First-principles data

HSE06+D3 predicts that In2GaTeSe2 in Cm (-2% uniaxial strain along [100]) has a calculated band-gap energy of 1.29 eV.
DD-PBE0 gives H7 N3 O2 Si2 in P-1 a calculated minimum vertical band gap of 6.728 eV.
DFT (r2SCAN) predicts that Cd1 Se2 Sn4 Te3 in R3m has a calculated minimum vertical band gap of 0.410 eV.
DFT (LDA) predicts that Fe1 Mn1 V1 in P4/nmm (remark: doubtful: the cell isn't fully relaxed) has a ΔH_f of -0.12 eV/atom.
hybrid DFT (HSE06) predicts that Ca3 Fe1 Nb2 O9 in P-3m1 (remark: doubtful: it includes the strain energy of another functional's geometry) has a ΔH_f of -2.72 eV/atom.
MS2 gives Cr1 Cu2 in I4/mmm (remark: not the ground state; doubtful) a ΔH_f of 0.30 eV/atom.
SevenNet-0 (machine-learned potential) predicts that Co1 Mn1 Sb2 Ti2 in R3m has a ΔH_f of -0.46 eV/atom.
DFT (r2SCAN) gives Bi1 Ca1 K1 in P4/nmm a lowest q = 0 optical phonon frequency ν_opt (minus sign if imaginary) of 51.46 cm-1.
hybrid DFT (HSE06) gives Te5 Tl2 in C2/m (remark: doubtful) a calculated band-gap energy of 0.34 eV.
DFT (PBEsol) gives Ag2 N2 Ti1 in P-3m1 a density of states N(E) averaged over approximately E_F ± 0.2 eV of 0.246 states/eV per atom, a VRH shear modulus G of 46.04 GPa, an E_VRH of 126.5 GPa, a c11 of 297.6 GPa, a c12 of 116.8 GPa and a c13 of 115.6 GPa.
DFT (r2SCAN) gives Al4 Ca1 Cu1 Ge2 in R-3m a volume per atom of 19.2 Å^3/atom.
DFT (PBEsol) gives Hf2 O8 Pb2 Zr1 in C2/m (at 5 GPa) an onset of the high-absorption region (α ≥ 10/μm) of 3.782 eV, a reflectance (589 nm) of 17.24 %, a refractive index at 589 nm of 2.420, an extinction coefficient κ (λ = 589 nm) of 0.000, a refractive index at 193 nm of 2.307 and an extinction coefficient κ (λ = 193 nm) of 1.622.
LDA+U gives H4FeO2Br2 in C2/m a max. atomic spin moment m_s of 3.674 μ_B.
DFT (r2SCAN) predicts that Co8 Fe2 Nb1 W1 in P-4m2 (+2.25% biaxial strain in the (100) plane) has a density of states N(E) averaged over approximately E_F ± 0.4 eV of 1.044 states/eV per atom, a spin polarization around the Fermi energy of -49.54 % and a max. atomic spin moment m_s of 2.966 μ_B.
hybrid DFT (HSE06) predicts that PuSi in Pm-3m has a volume per atom of 21.0 Å^3/atom. In experiments on PuSi (Pnma), the volume is 21.85 Å³/atom (diffraction).
PET-MAD-S 1.6 (machine-learned potential) predicts that Nb1 Rh12 V3 in Im-3m has a volume per atom of 13.7 Å^3/atom.
DFT (PBEsol) predicts that Cu in Fm-3m has a volume per atom of 11.3 Å^3/atom. Measurements on Cu (Fm-3m) find a volume of 11.81 Å³/atom (diffraction).
hybrid DFT (HSE06) gives Br6 Mn1 Ru1 in C2/m (on the lattice of CuRuBr6) a max. atomic spin moment m_s of 4.527 μ_B.
RPA@PBEsol predicts that Hg1 Ti1 in P4/nmm (remark: doubtful: it includes the strain energy of another functional's geometry) has a ΔH_f of -0.07 eV/atom.
DFT (LDA) predicts that Co1 Fe1 Ni1 V1 in Pmmm has a magnetic moment per atom of 0.38 μB per atom.
hybrid DFT (HSE06) predicts that Au5 Cu5 Sn2 in P2 (at 10 GPa) has a volume per atom of 15.0 Å^3/atom.
GFN1-xTB (tight binding) predicts that Ga3 In1 P4 in P3m1 has a volume per atom of 23.2 Å^3/atom.
PET-OMat-S (machine-learned potential) gives Tl3GaAlSb5 in Imm2 (+1.6% biaxial strain in the (010) plane, other dimensions held) a strain energy per atom of 4.481 meV atom⁻¹ and an avg. in-plane stress (+ = tension) of 1.247 GPa.
SevenNet-0 (machine-learned potential) predicts that Br6 Ga1 Sb1 in R-3 has a ΔH_f of -0.74 eV/atom.